First-principles data

When Cu2O (dicopper oxide) (Pn-3m) (+1.5% [111] uniaxial strain) is calculated with PET-OMat-S (machine-learned potential) (remark: without LO-TO splitting), the highest phonon wavenumber at q = 0 (without LO–TO splitting) is 634 cm-1. Experimentally, unstrained Cu2O (cuprite, Pn-3m) has a highest zone-centre phonon of 605 cm⁻¹ (single crystal, infrared reflectance with Kramers-Kronig transformation).
When a two-dimensional crystal of IrMoO4 is calculated with PBE, the density of states N(E) averaged over approximately EF ± 0.2 eV is 0.425 states/eV per atom.
We ran PBEsol on CdHgMgSe3 (P3m1) and found that its Hill-averaged shear modulus GH is 14.74 GPa, its isotropic Young's modulus in the Voigt–Reuss–Hill (VRH) scheme is 40.28 GPa, its elastic constant C11 is 76.05 GPa, its elastic constant C12 is 41.17 GPa and its elastic constant C13 is 35.21 GPa.
When orthorhombic palladium monogermanide is calculated with PBE, the V/N is 16.5 Å3/atom. Experiment gives PdGe (Pnma) a volume of 15.75 Å³/atom (diffraction).
When KNaMn2O3 (P212121) is calculated with r2SCAN, the maximum local spin moment is 4.370 μ_B.
We ran r2SCAN+SOC on T2-B2Mo5Si ((001) in-plane biaxial strain of -1.2%) and found that its density of states N(E) averaged over approximately EF ± 0.4 eV is 0.572 states/eV per atom.
We ran PBEsol on MgCdSSe (P3m1) and found that its lowest zone-center optical phonon frequency (negative if imaginary) is 47.52 cm-1, its mean high-frequency relative permittivity is 5.425 and its mean long-wavelength refractive index is 2.329.
We ran revPBE on B6N5P (R3) ((0001) in-plane biaxial strain of -3.6%) and found that its conduction-band effective mass is 0.41 m_0.